Simulation summary

## In1 N5 Sc4 (C2/m)
PBEsol results
a-axis length: 10.55 Å
b lattice parameter: 3.197 Å
lattice parameter c: 7.801 Å
volumetric mass density: 5.278 g/cc
avg. NN distance r_NN: 2.212 Å
angle between the a and c axes of the conventional cell: 119.3 degrees

## Al1 Ga3 N4 (P3m1), uniaxial ε_[0001] = +1.6%, ε_⊥ = 0
GFN1-xTB (tight binding) results
energy difference ΔE with respect to the unstrained lattice: 1.978 meV/atom
σ (uniaxial, tension positive): 3.001 GPa

## beta-LiAl (Fd-3m)
r2SCAN results
electronic DOS in a window of about ±0.2 eV centered on the Fermi energy: 0.134 states/eV per atom

## Mo1 Se4 W1 (Pmmn)
HSE06+D3(BJ)-ATM results
calculated minimum direct band gap: 1.598 eV
experiment: Mo1 Se4 W1 (alloy, P63/mmc): smallest direct gap 1.56 eV (optical absorption at room temperature)